Calculated properties

| compound | symmetry | system | experiment | method | result |
|---|---|---|---|---|---|
| Al$_2$CoRh | P4/mmm | neutral Rh on the Co site (Rh$_{Co}$), 32-atom host supercell, chemical potentials taken from the elemental phases | - | PBEsol | ΔE$_f$ -0.84 eV |
| MoSSe | Pnma | neutral Se on the S site (Se$_{S}$), calculated in a cell of 24 atoms | MoSSe (Janus 1H monolayer, P3m1): optical gap 1.75 eV (monolayer, 77 K, photoluminescence) | HSE06@PBE | computed widest DOS gap near the Fermi level E$_F$ 1.326 eV; computed occupied-unoccupied gap 1.326 eV |
| AlGa$_3$N$_4$ | Cm | - | - | mBJ | m$_e$* 0.27 m₀ |
| chalcopyrite CuGaS2 | I-42d | - | band gap 2.47 eV (295 K, E0(A) transition) | HSEsol | computed bandgap energy 1.89 eV |
| GeS$_3$SeSn | C2/m | - | - | LDA | mass density 4.757 g/cm3; mean nearest-neighbour distance 2.457 Å; unit cell dimension a 12.30 Å; length of lattice vector b 6.982 Å; unit-cell edge length c 7.262 Å; cell angle beta (conventional cell) 124.9 degrees |
| KO$_3$RbSn$_2$ | R$\bar{3}$m | - | - | LDA | formation enthalpy -1.55 eV per atom |
| GaInP$_2$ (100) | Pmn2$_1$ | 8.1-Å-thick slab | bulk Ga0.5In0.5P (alloy, F-43m): band gap 1.85 eV (direct) | PBE | computed minimum direct energy gap 1.721 eV |
| SrPbGe2O6 | P4/mmm | neutral O vacancy (site 1 of 2), 30-atom cell, from the pure elements | - | PBEsol | ΔE$_f$ 3.60 eV |